formula, space group, case, functional, volume per atom [Å3/atom], expt.
In2MnSnTe4, I-42m, biaxially strained by -0.8% in the (001) plane, DFT-PBEsol, 28.9, -
β-NaFeO2-type MgSiN2, -, -, DFT-PBEsol, 10.7, -
CrTaN2, P4/mmm, -, DFT (r2SCAN), 10.1, -
NiCu, P-6m2, -, DFT-PBEsol, 10.8, -
cubic ZrN, -, -, RPBE+SOC, 12.3, volume = 11.99 Å³/atom (diffraction)
Nb2Si4C5, R-3m, -, rVV10, 11.6, -
BiSmCuO4, I4mm, +0.8% uniaxial strain along [100], DFT-PBE, 14.0, -
K2TaNbO6, Fm-3m, -, MACE-MPA-0 (machine-learned potential), 13.2, -
GaAlP2, P3m1, external pressure of 1 GPa, SevenNet-l3i5+D3(BJ) (machine-learned potential), 20.0, -
cubic perovskite PbSnO3, Pm-3m, -, DFT-PBE, 13.9, PbSnO3 (Fd-3m): volume = 15.39 Å³/atom (diffraction)
Nb2O5, I4/mmm, -, DFT-PBEsol, 18.7, Nb2O5 (C2/c): volume = 11.91 Å³/atom (diffraction)
Ba2TiRuO6, Pmm2, -, DFT-PBEsol, 12.6, -
MgSnO3, Pm-3m, -, SCAN, 12.6, -
rock-salt LaTe, Fm-3m, -, rVV10, 35.0, volume = 32.91 Å³/atom (diffraction)
TiNbO4, Pmma, -2.25% [010] uniaxial strain, DFT (r2SCAN), 18.1, -
Ge5Si9, R3m, biaxially strained by +3% in the (10-10) plane, Tersoff (force field), 21.8, -
hexagonal Ag2O, P-3m1, -, DFT (r2SCAN), 14.2, Ag2O (Pn-3m): volume = 17.50 Å³/atom (diffraction)
double perovskite K2AgSbCl6, -, -, PET-OMat-S (machine-learned potential), 30.6, -
MgZn4O5, R3m, -, SevenNet-0 (machine-learned potential), 12.4, -
W3MoN4, Pmm2, biaxially strained by -0.8% in the (100) plane, DFT-PBE, 10.2, -
Sr2TiSnO6, Fm-3m, -, DFT-PBEsol, 12.6, -
Al6TeSe2S3, Cm, -, SevenNet-l3i5+D3(BJ) (machine-learned potential), 24.4, -
SrCu2O3, Cmmm, external pressure of 3 GPa, DFT-PBEsol, 12.6, -
Hf2TaC3, C2/m, -, MACE-MPA-0 (machine-learned potential), 12.0, -